Computed values

rev-vdW-DF2 predicts that alpha-OPb in #129 (uniaxial strain ∥ [001]: +3%) (remark: without LO-TO splitting) has a highest optical phonon frequency at Γ of 399 cm⁻¹. HSE06 gives F8Li5Y in #119 (at the lattice parameters of LaLi5F8) (remark: without LO-TO splitting) a highest optical phonon frequency at Γ of 501 cm⁻¹. PET-OMat-S (machine-learned potential) predicts that In3Ta5 in #65 (remark: without LO-TO splitting) has a highest optical phonon frequency at Γ of 185 cm⁻¹. Stillinger-Weber (force field) gives S2Se3Te2Zn7 in #160 (remark: without LO-TO splitting) a highest optical phonon frequency at Γ of 423 cm⁻¹. EAM (force field) predicts that Ag2CuMg in #139 ((110) in-plane biaxial strain of +2.4%) (remark: without LO-TO splitting) has a highest optical phonon frequency at Γ of 296 cm⁻¹. SevenNet-l3i5 (machine-learned potential) gives SC16 AsGa in #205 (uniaxial strain ∥ [001]: +1%) (remark: without LO-TO splitting) a highest optical phonon frequency at Γ of 212 cm⁻¹. In experiments on unstrained AsGa (F-43m), the highest zone-centre phonon is 269.1 cm⁻¹ (polycrystal, 295 K, micro-Raman). HSE06 gives In4SSe in C2/m (+1% biaxial strain in the (001) plane) (remark: without LO-TO splitting) a highest optical phonon frequency at Γ of 168 cm⁻¹. PBEsol gives RuSn3Sr in #107 (remark: without LO-TO splitting) a highest optical phonon frequency at Γ of 237 cm⁻¹.